DFT results

Compound & Space group & Functional & Result & experiment \\
\hline
NaMnSb & P4/nmm & DFT-HSE06 & calculated minimum direct energy gap 1.72 eV & - \\
Na$_2$InRhF$_8$ & P-1 & DFT-HSE06 & calculated minimum direct energy gap 3.94 eV & - \\
sodium manganese trifluoride (NaMnF$_3$) & Pnma & r2SCAN+U & calculated minimum direct energy gap 3.98 eV & - \\
CsSnIBr$_2$ & Pmc2$_1$ & DFT-HSE06 & calculated minimum direct energy gap 0.93 eV & CsSnIBr2 (alloy, Pm-3m): band gap 1.65 eV (optical absorption onset) \\
Li$_3$Be$_2$I$_7$ & C2/m & DFT-HSE06 & calculated minimum direct energy gap 4.55 eV; calculated E$_g$ (with SOC) 4.24 eV & - \\
BaPoO$_3$ & Imma & DFT-HSE06 & calculated minimum direct energy gap 0.35 eV; crystallographic density D$_x$ 7.78 g/cc; decomposition energy (negative if stable) 10 meV/atom & - \\
Zn5Se4I2 & P-4m2 & optB86b-vdW & calculated minimum direct energy gap 1.43 eV & - \\
CaNbO$_3$(OH) & Pca2$_1$ & DFT-HSE06 & calculated minimum direct energy gap 4.82 eV & - \\
Ba$_4$Sb$_2$O & I4mm & DFT-HSE06 & calculated minimum direct energy gap 1.20 eV & - \\
Pd$_3$V$_2$S$_8$ & Pbam & DFT-HSE06 & calculated minimum direct energy gap 1.13 eV & - \\
Na$_2$Ba$_2$TeF$_4$ & Cmmm & DFT-r2SCAN & calculated minimum direct energy gap 3.14 eV & - \\
alpha-Li$_3$CrF$_6$ & - & r2SCAN+U & calculated minimum direct energy gap 4.27 eV & - \\
Pb$_2$ZnTeO$_6$ & R3m & DFT-HSE06 & calculated minimum direct energy gap 3.00 eV & - \\
SrHgBiH & P3m1 & DFT-HSE06 & calculated minimum direct energy gap 0.13 eV & - \\
K3Ag3Sb2 & R-3m & DFT-HSE06 & calculated minimum direct energy gap 1.66 eV & - \\
rubidium hexafluorobismuthate (RbBiF$_6$) & R-3 & DFT-r2SCAN & calculated minimum direct energy gap 3.95 eV & - \\